Calculated properties

[LDA (VWN)] TaTiSi (space group #216): theoretical band-gap energy = 0.00 eV
[HSE06@PBE] HfSnO₄ (space group #166), under 15 GPa pressure: theoretical band-gap energy = 4.46 eV
[GGA-PBE] Ti₃Sn (space group #225): theoretical band-gap energy = 0.00 eV
[r²SCAN] ScGaO₃ (space group #8), (010)-plane biaxial strain: -2.4%, cell clamped out of plane: theoretical band-gap energy = 3.72 eV
[GGA-PBEsol] Ba₂BiNbO₆ (space group #123), under 7.5 GPa pressure: theoretical band-gap energy = 0.00 eV [measured: Ba2BiNbO6 (double perovskite, R-3): band gap 2.8 eV (film, 300 K, UV-vis-NIR absorption)]
[GW (G₀W₀@PBE)] fluorite CdF₂, using the CaF₂ cell parameters: theoretical band-gap energy = 5.34 eV [measured: unstrained CdF2 (Fm-3m): band gap 7.8 eV (an indirect gap, at an unstated temperature)]
[r²SCAN] LiMnVF₆ (space group #102), -2.25% (110) biaxial strain: theoretical band-gap energy = 0.00 eV
[WC] ordered Sc₀.₅In₀.₅N (space group #123), under uniaxial strain of +0.75% in the [001] direction: theoretical band-gap energy = 0.55 eV
[LDA] ordered Mg₀.₇₅Hg₀.₂₅S₀.₅Se₀.₅ (space group #8): theoretical band-gap energy = 1.12 eV
[PBE0@PBE] cubic LaAlO₃: theoretical band-gap energy = 5.80 eV [measured: LaAlO3 (amorphous): band gap 5.6 eV]
[WC] NbSe2, sheet, -1% uniaxial strain along a shortest lattice vector: theoretical band-gap energy = 0.00 eV
[rev-vdW-DF2] TiTaC₂ (space group #166): theoretical band-gap energy = 0.00 eV
[LDA (VWN)] Al4PAs3 (space group Pmm2), +2.25% biaxial strain in the (001) plane: theoretical band-gap energy = 1.14 eV
[GGA-PBE] Al₆PAs₅ (space group #6), -1.5% (001) biaxial strain: theoretical band-gap energy = 1.31 eV
[GGA-PBE] HfTiN2 (space group P4/mmm), +3.6% shear strain between [100] and [001]: theoretical band-gap energy = 0.00 eV
[HSE06@PBE] ZrSiO₄ (space group #31): theoretical band-gap energy = 4.58 eV [measured: ZrSiO4 (phase not stated): band gap 6.5 eV]
[LDA+SOC] Co₂Si (space group #194), under 10 GPa pressure: theoretical band-gap energy = 0.00 eV [measured: Co2Si (Pnma) at ambient pressure: band gap 0 eV (metallic, no gap)]
[WC] HfWO₅ (space group #31): theoretical band-gap energy = 0.76 eV
[HSE06@PBE] Sr₂AlBiO₆ (space group #225), under 3 GPa pressure: theoretical band-gap energy = 2.14 eV
[rev-vdW-DF2] WReS₄ (space group #11), under 1 GPa pressure: theoretical band-gap energy = 0.00 eV
[TPSS] cubic ScPb2TaO6 (space group Fm-3m): theoretical band-gap energy = 2.60 eV
[LAK] L10 MnPd (space group P4/mmm), +5.4% shear strain between [100] and [001]: theoretical band-gap energy = 0.00 eV
[GGA-PBEsol] ordered Cs₀.₅Li₀.₅CuCl₃ (space group #119), under 1.5 GPa pressure: theoretical band-gap energy = 0.00 eV
[HSEsol] TiNbO₄ (space group #88): theoretical band-gap energy = 0.00 eV